Calculated properties

| compound | space group | system | method | remark | result | measured |
|---|---|---|---|---|---|---|
| Mo6CoTa2 | C2/m | - | PET-OMat-S (machine-learned potential) | - | volume 15.8 Å³ per atom | - |
| Pb2MgSi2O7 | P-421m | - | PBEsol | - | volume 14.2 Å³ per atom | - |
| BiSc3N | Pm-3m | lattice parameters set to Sc3InN values | LDA | - | density of states within about 0.2 eV of the Fermi level 0.827 states/eV per atom | - |
| In3S4 | C2/m | - | HSE06 | - | volume 23.1 Å³ per atom | In3S4 (Fd-3m): volume 22.02 Å³/atom (diffraction) |
| CaCuAuSn2 | P-1 | - | SevenNet-0 (machine-learned potential) | - | shear modulus (Hill average) 9.50 GPa; Young's modulus (Hill average) 26.99 GPa; highest zone-centre vibration of the computed cell 196.4 cm⁻¹; energy relative to the P2/c order -3.183 meV/atom; Poisson's ratio (Hill average) 0.420; longitudinal speed of sound in a polycrystal 2.994 km/s | - |
| cubic NbScPb2O6 | - | - | HSE06 | - | formation energy -2.37 eV per atom | - |
| GaCs6BAs4 | C2 | - | r2SCAN | doubtful | hole mass (harmonic mean over directions) 2.018 m_e | - |
| Mn4CaBaP4 | Pm | - | r2SCAN | - | density of states within about 0.2 eV of the Fermi level 0.508 states/eV per atom; spin polarisation near the Fermi level 3.15 %; largest spin moment on one atom 4.050 μB | - |
| MnRb2Cl6 | Fm-3m | magnetic configuration: parallel | DD-r²SCANH | - | magnetic moment 0.33 μB per atom | - |
| weberite-type NbLa3O7 | Pnma | - | PBEsol | doubtful | electron effective mass 1.51 electron masses | - |
| USbSe | P4/nmm | - | r2SCAN | - | elastic constant C13 28.24 GPa; elastic constant C33 128.8 GPa; elastic constant C44 38.86 GPa; largest spin moment on one atom 2.612 μB; Poisson's ratio (Hill average) 0.237 | ordered moment 1.5 μB (ZrSiS type, for U) |
| Lu3C2 | P-3m1 | - | PET-MAD-S 1.6 (machine-learned potential) | - | lowest optical phonon at the zone centre (negative if imaginary) 74.95 cm⁻¹ | - |
| ScRh | P4/mmm | - | RPA@r²SCAN | - | formation energy -1.04 eV per atom | ScRh (phase not stated): formation enthalpy -189 kJ/mol (298 K, high temperature calorimetry) |
| C2H8ClN5O | P-1 | - | HSE06+D3 | - | lattice constant b 6.155 Å; lattice constant c 8.748 Å; density 1.572 g/cm³; mean distance to the nearest neighbour 1.138 Å; shortest distance from O to its first shell of neighbours 0.973 Å; longest distance from O to its first shell of neighbours 0.980 Å | - |
| PtCo6Ge4 | P3m1 | - | optB86b-vdW | - | magnetic moment 0.33 μB per atom | - |
| GaPt2PdSc4 | R-3m | uniaxial strain ∥ [0001]: +0.75% | r2SCAN | - | mean transverse strain -0.224 % | - |